First-principles data

rVV10 predicts that CCl3F3Si (C2/m, No. 12) (+2.4% uniaxial strain along [100]) has a volume of 20 Å3/atom. Measurements on unstrained CCl3F3Si (C2/m) find a volume of 21.24 Å³/atom (diffraction). PET-MAD-S 1.6 (machine-learned potential) gives Pb4SnS3Se2 (I4/mmm) (+1% uniaxial strain along [110]) a volume of 28 Å3/atom. LDA gives carbon tetrabromide (CBr4) (I-42m, No. 121) a volume of 26 Å3/atom. Experimentally, CBr4 (C2/c) has a volume of 31.88 Å³/atom (diffraction). r2SCAN gives CsCl-type ScAu a volume of 19 Å3/atom. As measured, ScAu (Pm-3m) has a volume of 19.14 Å³/atom (diffraction). PET-OMat-S (machine-learned potential) predicts that Sb2AlPAs2 (P3m1, No. 156) (at 3 GPa) has a volume of 28 Å3/atom. MEAM (force field) gives V2Pt3 (Immm) (-1.5% biaxial strain in the (100) plane) a volume of 14 Å3/atom. PBEsol predicts that ZnSnCl6 (P312, No. 149) has a volume of 22 Å3/atom. r2SCAN gives Cu3Au2AgPb2 (Amm2) a volume of 19 Å3/atom. r2SCAN gives FrAgCu2S2 (C2/m, No. 12) (C2/m order with 67% unlike pairs) a volume of 30 Å3/atom. r²SCAN+D3(BJ)-ATM predicts that C4H6Cl10Ge4 (P-1, No. 2) has a volume of 20 Å3/atom. r2SCAN gives Ir2Al3 (P63/mmc, No. 194) (at 6 GPa) a volume of 16 Å3/atom. PBEsol predicts that ordered Zr0.5Ti1.5B (P-1, No. 2) (+1.5% biaxial strain in the (100) plane) has a volume of 14 Å3/atom. PBEsol predicts that K4Na2SbBi (P-6m2, No. 187) (-1.2% uniaxial strain along [1-100]) has a volume of 37 Å3/atom. LDA gives ordered Mg0.5Hg0.5Te (Pmn21, No. 31) a volume of 33 Å3/atom. PBEsol gives strontium metatantalate (SrTa2O6) (C2/m, No. 12) (+0.5% biaxial strain in the (100) plane) a volume of 15 Å3/atom. When unstrained SrTa2O6 (Pnma) is measured, the volume is 13.12 Å³/atom (diffraction). PBEsol predicts that TiFeSi (P63/mmc, No. 194) has a volume of 12 Å3/atom. When TiFeSi (Ima2) is measured, the volume is 13.23 Å³/atom (diffraction). PET-MAD-S 1.6 (machine-learned potential) predicts that TiRu2MoN4 (P-3m1) (at 3 GPa) has a volume of 10 Å3/atom. PBEsol gives ordered W0.6Mo0.4 (Fmmm, No. 69) (+0.75% uniaxial strain along [001]) a volume of 16 Å3/atom. WC gives Mg4IrPtAl2 (P-6m2, No. 187) a volume of 18 Å3/atom. PBEsol gives Rb4WO5 (I4, No. 79) a volume of 20 Å3/atom. PBEsol gives ordered Ta0.2Nb0.8Ru (P2/m, No. 10) a volume of 15 Å3/atom. PBEsol gives vanadium disilicide (VSi2) (Fm-3m, No. 225) a volume of 15 Å3/atom. When VSi2 (P6422) is measured, the volume is 12.82 Å³/atom (diffraction). HSE06 predicts that ordered ZnS0.5Te0.5 (I-42d, No. 122) has a volume of 24 Å3/atom. HSE06 predicts that HfO2 (P42/nmc) has a volume of 11 Å3/atom. When HfO2 (P21/c) is measured, the volume is 11.53 Å³/atom (diffraction). PET-MAD-S 1.6 (machine-learned potential) predicts that rhombohedral perovskite BiAlO3 (-1.2% uniaxial strain along [11-20]) has a volume of 11 Å3/atom. HSE06 predicts that Ba3Sr2CaPd3Ag3 (C2) has a volume of 31 Å3/atom. r²SCANh predicts that double perovskite strontium aluminum niobate has a volume of 12 Å3/atom. r²SCAN+D3(BJ) predicts that C5H8Cl8Ta2O5 (P21/c, No. 14) has a volume of 16 Å3/atom. PBEsol gives Mg4PtPdGe2 (P-6m2) a volume of 18 Å3/atom. PBEsol predicts that TiMo7 (Cmmm, No. 65) (-2% biaxial strain in the (100) plane) has a volume of 15 Å3/atom. LDA gives Y2Ni2Zn (Immm, No. 71) a volume of 17 Å3/atom. r2SCAN predicts that AuIn2 (Fm-3m) (-1.5% biaxial strain in the (110) plane) has a volume of 23 Å3/atom. When unstrained AuIn2 (Fm-3m) is measured, the volume is 22.91 Å³/atom (diffraction).